Computed values

## Au2CdZn [I4/mmm]
DFT-HSE06 results
electronic density of states near the Fermi level (within about 0.2 eV): 0.209 states/eV per atom
Fermi-surface average of vF: 16.91 10⁵ m/s

## LiAlSe₂ [Aem2, No. 39]
DSH results
calculated bandgap: 3.28 eV
experiment: LiAlSe2 (Pna21): band gap 3.6 eV (powder, optical band gap)

## TiTa3SSe7 [Pm]
r2SCAN+D3(BJ) results
crystallographic density Dx: 7.407 g cm⁻³
mean nearest-neighbour (NN) spacing: 2.553 Å
lattice parameter along the a axis: 5.964 Å
cell length b: 3.438 Å
lattice parameter c: 12.85 Å
lattice parameter β (conventional cell): 90.19 degrees

## Mg3CdWO6 [R3m]
MS-B86bl results
remark: doubtful: it includes the strain energy of another functional's geometry
formation energy: -1.65 eV/atom

## Cr4MoN3 [P63/mmc]
DFT-PBEsol results
formation energy: -0.38 eV/atom

## ScGeSbS₄ [R3m, No. 160]
r2SCAN+rVV10 results
V/N: 22.5 A^3/atom

## Mg₄Pd₂GaAl [P-6m2, No. 187]
DFT-HSE06 results
calculated bandgap: 0.00 eV

## VRe₇ [P4/mmm, No. 123]
HSE12 results
remark: without LO-TO splitting
highest-frequency Γ mode without LO–TO splitting: 270 cm^-1

## Hf₂Pt₂S₆TeSe [P1, No. 1]
HSE06+D3(BJ) results
effective mass of electrons: 0.36 m₀

## Mg₂PdAl [P4/mmm, No. 123], uniaxial [100] strain of -1.2%
mBEEF results
V/N: 16.6 A^3/atom

## CaCu6Ga2 [P4/mmm]
rMS-RPBEl results
calculated bandgap: 0.00 eV

## Sr₃HfMn₂O₉ [P-3m1, No. 164]
DFT-PBEsol results
magnetization M: 0.00 μB/atom

## Fe₂ZrSn₂ [I4/mmm, No. 139]
PET-OMat-S (machine-learned potential) results
bulk modulus: 106 GPa

## MgNi2 [Pnma]
PET-OMat-S (machine-learned potential) results
V/N: 12.7 A^3/atom
experiment: MgNi2 (P63/mmc): volume 13.29 Å³/atom (diffraction)

## V₂Mn₃Al [P4/mmm, No. 123]
DFT-r2SCAN results
remark: doubtful
magnetization M: 0.73 μB/atom

## MoNiAg₂Al₆ [Amm2, No. 38]
HISS results
calculated bandgap: 0.00 eV

## NbMo₃Co₃ [P-6m2, No. 187], uniaxial [11-20] strain of -0.75%
DFT-r2SCAN results
electronic density of states near the Fermi level (within about 0.2 eV): 0.902 states/eV per atom
energy relative to the unstrained structure: 0.727 meV atom⁻¹
axial stress under uniaxial loading (tensile positive): -2.569 GPa

## Sr2CuInO3S [P4/nmm]
DFT-r2SCAN results
formation energy: -2.08 eV/atom

## BeMg₃S₂Te₂ [R3m, No. 160]
DFT-PBEsol results
effective mass of electrons: 0.24 m₀

## Li₇VO₆ [R3, No. 146]
PET-OMat-S+D3(BJ) (machine-learned potential) results
bulk modulus: 106 GPa

## NbZr₂SiC₄ [P3m1, No. 156]
DFT-r2SCAN results
crystallographic density Dx: 5.089 g cm⁻³
mean nearest-neighbour (NN) spacing: 2.039 Å
lattice parameter along the a axis: 3.410 Å
lattice parameter c: 11.39 Å
mean bond length between the Zr site and its 4 nearest neighbours: 2.169 Å

## CS2 [P42/mnm], at 1.5 GPa
r2SCAN+rVV10 results
wavenumber of the lowest-lying optical phonon at the Brillouin zone centre (negative if imaginary): 78.00 cm^-1

## Ta₂Ir₃Co₃ [Pm, No. 6]
AM05 results
electronic density of states near the Fermi level (within about 0.2 eV): 0.685 states/eV per atom

## Fe₇Al [I4/mmm, No. 139], biaxial ε∥ = +1.2%, (001) plane
MACE-MPA-0 (machine-learned potential) results
energy relative to the unstrained structure: 2.253 meV atom⁻¹
average in-plane stress (σxx + σyy)/2 (tensile > 0): 2.506 GPa